Calculated properties

- monoclinic GaAu₆Mg₅ [C2/m], neutral Ga on the Mg site (next to 8 Au, 2 Ga and 4 Mg), 24 atoms per supercell: LDA (remark: doubtful) density of states within about 0.4 eV of the Fermi level 0.320 states/eV per atom
- CsAgSe4 [P212121]: GGA-PBEsol volume 29 Å³ per atom [experimental value: volume 30.79 Å³/atom (diffraction)]
- Ti2WAl [P4/mmm], (110) surface, 4.6 Å film: optB88-vdW density of states within about 0.2 eV of the Fermi level 1.239 states/eV per atom
- tetragonal MoSc₂O₆ [P4₂/mnm], (001) slab, 18.5-Å-thick slab: MACE-MPA-0 (machine-learned potential) surface energy 1.2 J/m²
- rhombohedral PtSSe [R3̄m], two-dimensional crystal, 1L nanosheet: HSE06+D3 computed smallest direct gap 2.490 eV
- Hf3RhCo2Al3 [P-62m], (10-10) surface, 5.9 Å film: r2SCAN+rVV10 work function 3.8 eV
- orthorhombic Ni₃Co₃Cr₂ [Fmmm]: PET-OMat-S (machine-learned potential) volume 11 Å³ per atom
- Pt5Ni3Si8 [Pm], Co substituting for Ni (site 1 of 3), 1 in 6: HSE (remark: doubtful: it includes the strain energy of another functional's geometry) substitution energy 0.3 eV
- trigonal Ga₂Cu₂ScMg [P3̄m1], (112̄0) slab, 8.5-Å-thick slab: LDA density of states within about 0.2 eV of the Fermi level 0.506 states/eV per atom
- orthorhombic Ag₃Cu₅Pd [Imm2]: optB86b-vdW density of states within about 0.4 eV of the Fermi level 0.284 states/eV per atom
- orthorhombic ordered SrNi₂Mg₁.₅Zn₁.₅ [Cmmm]: r2SCAN-L formation energy -0.1 eV per atom
- TiNbSi [P31m], Mg substituting for Ti, 1 in 9: r²SCAN density of states within about 0.4 eV of the Fermi level 0.532 states/eV per atom
- orthorhombic Pt₆Fe [Immm]: SevenNet-0 (machine-learned potential) (remark: doubtful: it relaxed to a cell whose proportions differ from the given one's by over 8%) bulk modulus 222 GPa
- trigonal Al₂In₂N₃P [P3m1], neutral Al-site vacancy (site 1 of 2), 32 atoms per supercell: HISS density of states within about 0.4 eV of the Fermi level 0.145 states/eV per atom
- tetragonal RuW₂B₂ [P4/mbm], neutral B-site vacancy, 30-atom supercell, elemental reference states: OFR2 (remark: doubtful: it includes the strain energy of another functional's geometry) formation energy 2.3 eV
- monoclinic FeYF₆ [C2/m], two-dimensional crystal, 2L: LDA ionization potential 8.8 eV